Calculated properties

Fe3CoPt2 (C2/m); r²SCAN; average volume per atom 13.2 Å3/atom
In2SnSe (Pmn21); BEEF-vdW (remark: doubtful: it includes the strain energy of another functional's geometry); relative energy vs. I-42d ordering 16.40 meV atom⁻¹
TiO2 (P41212); PBEsol; average volume per atom 24.2 Å3/atom; vs expt.: TiO2 (P42/mnm): volume = 10.39 Å³/atom (diffraction)
TiRu5Al4 (P4/mmm), at 2.5 gigapascals; HSE06; calculated band gap 0.00 eV
HfTa3Cr4 (P4/mmm); r²SCAN; calculated band gap 0.00 eV
Zn7Sn (Fm-3m); HSE06 (remark: doubtful: it includes the strain energy of another functional's geometry); ΔHf 0.11 eV atom⁻¹
LiNi3C (Pm-3m); AM05; net magnetic moment μ 0.00 μ_B/atom
Ba2CuFeO3S (P4/nmm), biaxially strained by -3.6% in the (100) plane; PBEsol; reflectance R at λ = 589 nm 24.07 %; n(589 nm) 2.894; imaginary part of the refractive index at 589 nm 0.287; n(193 nm) 2.099; imaginary part of the refractive index at 193 nm 1.105
Li2Lu2Pd2SnSi (R3m); PBEsol; elastic stiffness constant C13 52.45 GPa; elastic stiffness constant C33 207.0 GPa; elastic stiffness constant C44 40.91 GPa; Poisson's ratio (Voigt–Reuss–Hill average) 0.290; longitudinal wave velocity of the polycrystalline aggregate 4.337 km s⁻¹; isotropic aggregate VS 2.358 km s⁻¹
KHg2F5 (Immm); PBEsol; bulk modulus B 51 GPa
B2 calcia; HSE06; me* 0.59 mₑ; vs expt.: CaO (phase not stated): electron mass = 0.68 m_e (700 to 800 K, polaron, Hall mobility)
PbCdSn2Se4 (Imma); MS0; calculated band gap 0.00 eV
RuPd3Ir2Si3 (Ima2); PBEsol; average volume per atom 13.9 Å3/atom
Cs5CoSO2 (P4/mmm); r²SCAN; average volume per atom 35.7 Å3/atom
HfMnRhGe (F-43m); PBEsol; bulk modulus B 211 GPa
TiGeSe (P4/nmm); BEEF-vdW; average volume per atom 17.5 Å3/atom
TlCuSe (P63/mmc); RPA@r2SCAN (remark: doubtful: it includes the strain energy of another functional's geometry); ΔHf -0.35 eV atom⁻¹; vs expt.: TlCuSe (P4/nmm): formation enthalpy = -81.37 kJ/mol, or -0.2811 eV/atom (298 K, EMF)
K2SnBr6 (I4/m); r²SCAN; me* 0.51 mₑ
Cs4Au2PSb (Amm2); PBEsol; direction-averaged hole mass mh (harmonic mean) 0.860 mₑ; polycrystalline shear modulus in the Voigt-Reuss-Hill approximation 5.40 GPa; E_VRH 14.64 GPa; Poisson's ratio (Voigt–Reuss–Hill average) 0.356; longitudinal wave velocity of the polycrystalline aggregate 2.003 km s⁻¹
C7H7ClO4 (P-1); rVV10 (remark: doubtful); direction-averaged hole mass mh (harmonic mean) 5.286 mₑ
36H-carborundum, +4.5% uniaxial deformation along [0001]; HSE06; calculated band gap 2.55 eV; vs expt.: unstrained SiC (α, P63mc): band gap = 2.99 eV (300 K, indirect)
scandium(III) oxide (R3m); LDA; ΔHf -3.80 eV atom⁻¹; vs expt.: Sc2O3 (Ia-3): formation enthalpy = -1910.6 kJ/mol
C2H6N10S2 (P-1); r2SCAN+D3(BJ) (remark: without LO-TO splitting); highest phonon wavenumber at q = 0 (without LO–TO splitting) 3008 1/cm
Na5BiO5 (C2/m); PBEsol; average volume per atom 13.9 Å3/atom
Ca4Cd2As2BiSb (Cm), lattice fixed to that of Ca4Mg2As2BiSb; PBE0; calculated min. direct gap 1.655 eV
NbTiMoS6 (P3m1), biaxially strained by -2% in the (0001) plane; r2SCAN+rVV10 (remark: doubtful: the average over energy may be far from the value at the Fermi level itself, and can even change the other way); mean density of states in a window of roughly ±0.2 eV centred on EF 0.402 states/eV per atom
V6W (R-3); PET-OMAD-S (machine-learned potential); elastic stiffness constant C44 40.28 GPa; Poisson's ratio (Voigt–Reuss–Hill average) 0.429; longitudinal wave velocity of the polycrystalline aggregate 4.992 km s⁻¹; isotropic aggregate VS 1.758 km s⁻¹; θD from elastic constants 250.6 K
SrAuAs (P-6m2), at 1.5 gigapascals; r²SCAN; mean density of states in a window of roughly ±0.2 eV centred on EF 0.053 states/eV per atom
C7H8O2Te (P-1), at 1 gigapascals; LDA; me* 1.88 mₑ
Ba3V2O8 (R-3m); r²SCAN; average volume per atom 15.9 Å3/atom; vs expt.: volume = 15.79 Å³/atom (diffraction)
TiNiGe half-Heusler, +1.6% uniaxial deformation along [111]; r²SCAN; me* 0.95 mₑ
PbCd6Te7 (R3m); PBEsol; calculated band gap 0.74 eV